First-principles data

| formula | space group | case | theory | remark | result | observed |
|---|---|---|---|---|---|---|
| NbMo3 | Immm | - | r2SCAN+SOC | - | density of states within about 0.4 eV of the Fermi energy 0.515 states/eV per atom | - |
| tetragonal Sr₃CaS₂O₂ | P4/mmm | - | r2SCAN meta-GGA | - | heat of formation -2.4 eV/atom | - |
| orthorhombic LaYC₄ | Cmmm | - | GGA-PBEsol | - | bulk modulus B0 111 GPa | - |
| tetragonal KBaSF | P4/nmm | - | PET-MAD-S 1.6 (machine-learned potential) | - | c44 15.18 GPa; Poisson's ratio from the Hill-averaged bulk and shear moduli 0.295; isotropic aggregate VP 3.931 km/s; S-wave velocity of the polycrystalline material 2.121 km/s; Debye temperature from elastic constants 238.8 K | - |
| gamma-WO₃ | - | -2% uniaxial strain parallel to [100] | HSE06 hybrid DFT | doubtful: the cell isn't fully relaxed | atomic volume 14 A^3/atom | unstrained WO3 (P21/c): volume = 13.24 Å³/atom (diffraction) |
| orthorhombic IrAsTe | Pmn2₁ | +2% biaxial (100) strain at constant perpendicular cell length | optB86b-vdW | - | E_strain 15.67 meV/atom; mean in-plane normal stress in the tension-positive convention 5.779 GPa | - |
| monoclinic CdZn₃S₃Te | Cm | - | OFR2 | - | heat of formation -0.7 eV/atom | - |
| trigonal Ca₂MgS₃ | P3̄m1 | - | GGA-PBEsol | - | heat of formation -1.9 eV/atom | - |
| Ge4S2SeTe | Cm | - | GGA-PBEsol | - | bulk modulus B0 45 GPa | - |
| hexagonal MoV₂B₆ | P6/mmm | - | WC | - | heat of formation -0.6 eV/atom | - |
| cubic Mg₂LuAg | F4̄3m | - | MS0 | - | atomic volume 21 A^3/atom | - |
| hexagonal CaZnOS | P6₃mc | - | GGA-PBEsol | - | atomic volume 17 A^3/atom | - |
| tetragonal LaVO₄ | I4₁/amd | at 1.5 GPa | r2SCAN meta-GGA | - | calculated bandgap energy 3.5 eV | LaVO4 (monoclinic monazite, P21/c) at ambient pressure: band gap = 3.5 eV (powder) |
| trigonal Cd₃HgSTe₃ | P3m1 | -1.5% uniaxial strain parallel to [112̄0] | GGA-PBEsol | without LO-TO splitting | highest optical phonon frequency at Γ 264 cm⁻¹ | - |
| tetragonal MgCd₄O₅ | I4̄ | - | TASK | - | directionally averaged hole effective mass (harmonic mean) 0.761 mₑ | - |
| Hf2PtSi2 | Immm | - | vdW-DF2 | - | atomic volume 18 A^3/atom | - |
| orthorhombic MgZnSnO₄ | Imma | - | r2SCAN+D3(BJ) | - | direction-averaged optical dielectric constant 3.659; n∞ (orientational average) 1.913 | - |
| monoclinic MgSnZn₂Te₄ | C2/m | fixed CdSnZn₂Te₄ cell | r2SCAN meta-GGA | - | density of states within about 0.2 eV of the Fermi energy 0.130 states/eV per atom | - |
| cubic ZrCu₂Ga | Fm3̄m | - | PET-OMAD-S (machine-learned potential) | - | VRH shear modulus G 25.70 GPa; Hill-averaged Young's modulus 72.24 GPa; c11 169.8 GPa; c12 94.36 GPa; c13 118.2 GPa; c33 147.1 GPa | - |
| trigonal SrLaCu₂As₂ | P3̄m1 | fixed SrLaPt₂As₂ cell | DFT-LDA | - | density of states within about 0.2 eV of the Fermi energy 0.368 states/eV per atom | - |
| cubic antiperovskite Ca3GeO | Pm-3m | - | BEEF-vdW | without LO-TO splitting | highest optical phonon frequency at Γ 319 cm⁻¹ | - |
| GeSi5 | I-4m2 | at 2 GPa | GGA-PBEsol | - | atomic volume 20 A^3/atom | - |
| monoclinic TaNS | C2/m | - | BLYP | - | directionally averaged hole effective mass (harmonic mean) 1.112 mₑ | - |
| monoclinic BaCF | C2/m | - | r2SCAN+D3(BJ)-ATM | - | atomic volume 21 A^3/atom | - |
| orthorhombic TiSiO₄ | C222₁ | - | LAK | doubtful | directionally averaged hole effective mass (harmonic mean) 1.654 mₑ | - |
| Ag2HgGeTe4 | I-4 | - | MACE-MPA-0 (machine-learned potential) | - | frequency of the lowest Γ-point optical mode (negative values denote imaginary frequencies) 27.45 cm⁻¹ | - |
| orthorhombic Ta₂NbCN₂ | Ama2 | - | DFT-LDA | - | density of states within about 0.4 eV of the Fermi energy 0.247 states/eV per atom | - |
| YPd | Cmcm | - | r2SCAN meta-GGA | - | a-axis lattice constant 3.749 angstrom; b-axis length 10.49 angstrom; c lattice constant 4.545 angstrom; volumetric mass density 7.261 g/cm³; mean NN distance 2.901 angstrom | - |
| orthorhombic NbRuIrCo | Pmmm | ε_biax = +1.6% in the (001) plane | r2SCAN+rVV10 | - | density of states within about 0.2 eV of the Fermi energy 0.766 states/eV per atom; average electron speed at the Fermi level 4.297 10⁵ m/s; E_strain 10.11 meV/atom; mean in-plane normal stress in the tension-positive convention 7.128 GPa | - |
| Ge4S3Se3Te2 | P3m1 | on the lattice of Sn4S3Se3Te2 | HISS | - | density of states within about 0.4 eV of the Fermi energy 0.343 states/eV per atom | - |
| monoclinic TaTiGeSi₃ | C2 | - | HISS | - | density of states within about 0.2 eV of the Fermi energy 0.181 states/eV per atom | - |
| rhombohedral MnO | R3m | - | PBEsol+SOC | - | maximum local spin moment 4.022 μB; maximum on-site orbital magnetic moment (absolute value) 0.002 μB | MnO (Fm-3m): ordered moment = 4.58 μB (for Mn) |